Tl4CdI6 (P4/mnc) by r2SCAN+rVV10 -> theoretical band gap 2.32 eV; vs expt.: optical gap = 2.8 eV (at an unstated temperature)
YBiO2Cl2 (P4/nmm) by r2SCAN+D4 -> theoretical band gap 3.35 eV
LiLuNi2B8 (Amm2) by DFT (r2SCAN) -> theoretical band gap 0.00 eV
ZrTi2S6 (C2/m) by hybrid DFT (HSE06) -> theoretical band gap 1.00 eV
Ga3Si2HSe3 (P-3m1) by r2SCAN+D4 -> theoretical band gap 1.62 eV
LiBe2BS4 (I-4) by GW (G0W0@r2SCAN) -> theoretical band gap 4.37 eV
AgGe2P3 (Cc) by hybrid DFT (HSE06) -> theoretical band gap 0.44 eV
Ba2YPaO6 (Fm-3m) by DFT (r2SCAN) -> theoretical band gap 3.92 eV
cubic BaF2 by hybrid DFT (HSE06) -> theoretical band gap 8.76 eV; vs expt.: band gap = 10.5 eV
Li8CeO6 (R-3) by hybrid DFT (HSE06) -> theoretical band gap 4.59 eV
Li2HgGeTe4 (Pm) by DFT (r2SCAN) -> theoretical band gap 0.00 eV
AgAuBr2 (C2/m) by HSE06 with spin-orbit coupling -> theoretical band gap 2.56 eV
KSbTe2 (Fdd2) by hybrid DFT (HSE06) -> theoretical band gap 1.36 eV
Pb2SnF6 (P-1) by r2SCAN+rVV10 -> theoretical band gap 3.91 eV
NaAlPo2 (I4/mcm) by G0W0 with spin-orbit coupling -> theoretical band gap 1.41 eV
Sr3Cd3Sb4 (I-43d) by r2SCAN+rVV10 -> theoretical band gap 0.79 eV